CaSrTi2O6 (P4mm), -3% biaxial strain in the (001) plane | rigid-ion Morse (force field) (remark: doubtful: it relaxed to a cell whose proportions differ from the given one's by over 8%) | volume 11 Å³ per atom
SnSSe (P-3m1), +0.5% biaxial strain in the (0001) plane | PET-MAD-S 1.6+D3(BJ) (machine-learned potential) | volume 25 Å³ per atom
Sb2Se2Te (R-3m) | r2SCAN+D3(BJ) | volume 29 Å³ per atom; vs expt.: Sb2Se2Te (R3m): volume = 28.79 Å³/atom (diffraction)
SrTi2HfO6 (P4/mmm, No. 123) | PBEsol | volume 11 Å³ per atom
Co2PdNi3 (P3m1) | PET-OMat-S (machine-learned potential) | volume 12 Å³ per atom
zinc blende ZnS, uniaxially strained by +0.75% along [111] | PBEsol | volume 19 Å³ per atom; vs expt.: unstrained ZnS (F-43m): volume = 19.78 Å³/atom (diffraction)
TiTaCo6 (P4/mmm, No. 123) | EAM (force field) | volume 12 Å³ per atom
SrCaZrTiO6 (P-42c) | MACE-MPA-0 (machine-learned potential) | volume 13 Å³ per atom